Calculated properties

anatase O2Ti by PBE -> lattice constant a 3.799 Å, lattice constant c 9.700 Å, density 3.789 g/cm³, mean distance to the nearest neighbour 1.946 Å, mean distance from Ti to its 6 nearest neighbours 1.965 Å; vs expt.: a = 3.785, c = 9.513 Å (anatase, powder, diffraction database), density = 3.89 g/cm³ (anatase)
CdPtY (space group I4mm) by PBEsol -> lattice constant a 3.654 Å, lattice constant c 9.179 Å
GaInS3 (space group Cm) by PBE -> lattice constant a 16.14 Å, lattice constant b 3.799 Å, lattice constant c 7.368 Å, β of the conventional cell 102.1 °
Al2Ga3N6Sc (space group P3m1), Sn substitutional on Al (site 2 of 2), 25% Sn by PBE -> lattice constant a 3.257 Å, lattice constant c 16.14 Å, mean distance from the doped site to its 4 nearest neighbours 2.207 Å, change in volume per atom 4.195 %
Ge9Si (space group R3m), Sb substitutional on Ge (site 4 of 9), 1 in 36 by LDA -> lattice constant a 3.998 Å, lattice constant c 48.44 Å, mean distance from the doped site to its 4 nearest neighbours 2.601 Å, change in volume per atom 2.070 %
Al3InO6 (space group R3), Si substitutional on Al (site 1 of 3), 1 in 12 by PBEsol -> lattice constant a 4.966 Å, lattice constant c 13.34 Å, mean distance from the doped site to its 6 nearest neighbours 1.816 Å, change in volume per atom 0.275 %
NbO5Ta (space group Pm), N substitutional on O (site 3 of 5), 10% N by PBEsol -> lattice constant a 3.865 Å, lattice constant b 3.867 Å, lattice constant c 6.805 Å, mean distance from the doped site to its 3 nearest neighbours 2.068 Å, change in volume per atom 1.142 %
Ge4SiSn3 (space group P3m1), Sb substitutional on Ge (next to 1 Ge and 3 Si), 25% Sb by PBEsol -> lattice constant a 4.374 Å, lattice constant c 13.71 Å, mean distance from the doped site to its 4 nearest neighbours 2.635 Å, change in volume per atom 6.662 %
CdCl4Zn, freestanding sheet by PBE -> lattice constant a 3.746 Å, lattice constant b 6.526 Å, mean distance to the nearest neighbour 2.528 Å, height between the outermost atoms 2.842 Å, mean distance from Cd to its 6 nearest neighbours 2.652 Å
LaSi8Sr3 (space group R32), Ga substitutional on Si (site 1 of 2), 1 in 16 by r2SCAN -> lattice constant a 9.249 Å, lattice constant c 11.30 Å, mean distance from the doped site to its 3 nearest neighbours 2.447 Å, change in volume per atom 0.568 %
OP2Si2 (space group Cmc2_1) by PBE -> lattice constant a 10.11 Å, lattice constant b 6.367 Å, lattice constant c 5.912 Å
HfSe4Zr (space group P-3m1), Sb substitutional on Se (next to 3 Hf), 1 in 16 by PBE+D3(BJ) -> lattice constant a 3.720 Å, lattice constant c 12.16 Å, mean distance from the doped site to its 3 nearest neighbours 2.915 Å, change in volume per atom -0.260 %
Cu5Pt (space group P-3m1) by PBEsol -> lattice constant a 2.611 Å, lattice constant c 12.48 Å, density 11.55 g/cm³, mean distance to the nearest neighbour 2.530 Å, shortest distance between two atoms 2.510 Å
CdLi2Pd (space group Fm-3m) by PBEsol -> lattice constant a 6.165 Å, density 6.597 g/cm³, mean distance to the nearest neighbour 2.669 Å, mean distance from Pd to its 8 nearest neighbours 2.669 Å
AlCuNi (space group P3m1) by PBEsol -> lattice constant a 2.651 Å, lattice constant c 5.972 Å, density 6.820 g/cm³, mean distance to the nearest neighbour 2.462 Å, shortest distance between two atoms 2.435 Å
delta-WN (space group P-6m2) by PBE -> lattice constant a 2.863 Å, lattice constant c 2.911 Å; vs expt.: a = 2.89, c = 2.83 Å (diffraction)
PbSnSSe (space group R3m), N substituting for S, 25% N by PBE -> lattice constant a 4.168 Å, lattice constant c 21.41 Å, mean distance from the doped site to its 6 nearest neighbours 2.818 Å, change in volume per atom -2.742 %
NaH2AlCO5 (space group Imma), P substitutional on O (site 2 of 3), 1 in 20 by PBEsol -> lattice constant a 5.671 Å, lattice constant b 6.911 Å, lattice constant c 10.28 Å, mean distance from the doped site to its nearest neighbour 1.736 Å, change in volume per atom 3.627 %
C6Si5V (space group P-4m2) by PBEsol -> lattice constant a 3.093 Å, lattice constant c 13.20 Å
Al3C3In (space group P-6m2) by r2SCAN -> lattice constant a 3.405 Å, lattice constant c 9.460 Å
In2GaAlP4 (space group P3m1), Hg substituting for Al, 1 in 4 by PBE -> lattice constant a 4.049 Å, lattice constant c 13.45 Å, mean distance from the doped site to its 4 nearest neighbours 2.556 Å, change in volume per atom 1.170 %
As2Pd (space group C2/c) by LDA -> lattice constant a 6.935 Å, lattice constant b 6.175 Å, lattice constant c 6.172 Å, density 7.500 g/cm³, mean distance to the nearest neighbour 2.413 Å, β of the conventional cell 120.8 °; vs expt.: As2Pd (pyrite, Pa-3): density = 7.94 g/cm³ (298 K)
CNTi4 (space group Cmmm) by LDA -> lattice constant a 6.930 Å, lattice constant b 6.937 Å, lattice constant c 3.036 Å
Fe (space group Fm-3m) by PBEsol -> lattice constant a 3.405 Å; vs expt.: a = 3.591 Å (γ, fcc, 295 K)
TiNb3Al2C2 (space group P3m1), P substituting for C (next to 6 Nb), 1 in 8 by r2SCAN -> lattice constant a 3.122 Å, lattice constant c 13.95 Å, mean distance from the doped site to its 6 nearest neighbours 2.318 Å, change in volume per atom 2.592 %
CaCdF4 (space group Pmmn), Ag substitutional on Ca, 1 in 4 by PBE -> lattice constant a 3.772 Å, lattice constant b 5.509 Å, lattice constant c 8.034 Å, mean distance from the doped site to its 8 nearest neighbours 2.406 Å, change in volume per atom 0.626 %
GeS3Sn (space group P2_1/c) by rev-vdW-DF2 -> lattice constant a 7.241 Å, lattice constant b 10.11 Å, lattice constant c 6.902 Å, density 3.916 g/cm³, mean distance to the nearest neighbour 2.324 Å, β of the conventional cell 105.1 °; vs expt.: b = 10.22, c = 6.873 Å (on the paper's own axes), density = 3.879 g/cm³ (monoclinic, calculated from X-ray cell)
Al6CuPt2 (space group P-3m1), Ge substitutional on Al (next to 6 Al and 4 Pt), 16.7% Ge by r2SCAN -> lattice constant a 4.124 Å, lattice constant c 10.22 Å, mean distance from the doped site to its 10 nearest neighbours 2.789 Å, change in volume per atom 0.196 %
NbS2Se2W (space group P-6m2) by PBE+D3(BJ) -> lattice constant a 3.273 Å, lattice constant c 12.39 Å
ZnGePAs (space group R3m) by PBEsol -> lattice constant a 3.919 Å, lattice constant c 19.10 Å
CeS, thin film exposing the (110) face, about 10 Å thick by PBE -> lattice constant a 4.022 Å, lattice constant b 5.687 Å, mean distance to the nearest neighbour 2.802 Å, height between the outermost atoms 8.160 Å
B2 NiMn (space group Pm-3m) by PBE -> lattice constant a 2.921 Å; vs expt.: a = 2.97 Å (β, cubic, powder, precipitate isolated from aged Fe-Ni-Mn martensite, X-ray diffraction)